{"compound": "HfRh", "space_group": "#51", "expt.": "HfRh (Pm-3m): volume 16.80 Å³/atom (diffraction)", "method": "HSE06", "volume [Å³ per atom]": 17.3}
{"compound": "MgWRh2", "space_group": "P4/mmm", "method": "r²SCAN+SOC", "volume [Å³ per atom]": 14.8}
{"compound": "Ga2Al2As3Sb", "space_group": "#38", "method": "PBEsol", "volume [Å³ per atom]": 24.2}
{"compound": "MgLaAu2Zn2", "space_group": "#164", "method": "SCAN+rVV10", "volume [Å³ per atom]": 19.9}
{"compound": "InGa4N3As2", "space_group": "#160", "method": "HSE06", "volume [Å³ per atom]": 16.4}
{"compound": "K3Ag3AsP", "space_group": "#160", "method": "PBEsol", "volume [Å³ per atom]": 26.2}
{"compound": "chalcopyrite AgInS2", "space_group": "I-42d", "expt.": "volume 24.16 Å³/atom (diffraction)", "method": "HSE06", "volume [Å³ per atom]": 24.8}
{"compound": "MoHf2C3", "space_group": "#156", "method": "OFR2", "volume [Å³ per atom]": 14.6}